First-principles data

HSE06@PBE run on ordered Ga₀.₅Al₀.₅BN₂ (space group #156), (11-20) facet, 7.2 Å thick finished: computed band gap = 3.29 eV
DFT-PBEsol run on NiVTe₄ (space group #11) finished: volume = 23.7 Å³ per atom
DFT (r2SCAN) run on ordered Li₃Sb₀.₅As₀.₅ (space group #166), (10-10) facet, 6.5 Å thick finished: electron affinity = 2.59 eV
DFT-PBEsol run on GaB₃P₄ (space group #215) finished: energy of formation = -0.22 eV per atom
DFT (r2SCAN) run on YB₆ (space group #221) finished: density of states within about 0.4 eV of the Fermi level = 0.113 states/eV per atom
rev-vdW-DF2 run on 4Hb-TaSe₂ finished: density of states within about 0.4 eV of the Fermi level = 0.555 states/eV per atom
DFT-PBEsol run on CSi₃ (space group #115), point defect Si_C (q = 0), 32 atoms per supercell finished: mean outward shift of the defect site's first shell of neighbours = 0.346 Å, largest shift of a host atom = 0.348 Å
DFT-PBEsol run on Zr5Te4 (space group I4/m) finished: volume = 24.4 Å³ per atom [observed: volume 24.74 Å³/atom (293 K, diffraction)]
DFT-PBE run on ordered W₀.₅Mo₀.₅O₃ (space group #6), ultrathin sheet, N = 2 layers (remark: doubtful) finished: ionization potential = 7.55 eV
DFT (r2SCAN) run on Ba₂CdAs₂ (space group #36), (100) facet, 4.6 Å thick (remark: doubtful: it includes the strain energy of another functional's geometry) finished: surface energy = 0.60 J/m²
DFT (r2SCAN) run on HfSiC₂ (space group #156), point defect Al_Si (site 1 of 2), substitution level 1/8 finished: substitution energy = 1.00 eV
DFT-PBE run on Mn₂NiO₃ (space group #164), point defect V_Mn (q = 0), 48-atom supercell, elemental reference states finished: defect formation energy = 0.33 eV